{"formula": "Sc₃RhNi₂Sn₃", "case": "(101̄0)-oriented film, ~13 Å thick, indexed on the ordered crystal's axes, outermost Sc replaced by Y", "xc": "HSE06 hybrid DFT", "calculated VBM–CBM gap [eV]": 0.00}
{"formula": "Ca2MgPt2", "case": "(100) film, about 9 Å thick, with Sr for the outermost Ca", "xc": "HISS", "calculated VBM–CBM gap [eV]": 0.00}
{"formula": "tetragonal FrInO₂", "sg": "No. 122", "xc": "HISS", "calculated VBM–CBM gap [eV]": 3.91}
{"formula": "orthorhombic BaS₃ (010)", "sg": "No. 41", "case": "8.6 Å thick", "xc": "HSE06 hybrid DFT", "calculated VBM–CBM gap [eV]": 2.62, "expt.": "BaS3 (P-421m): band gap = 2.51 eV (nanostructure, diffuse reflectance)"}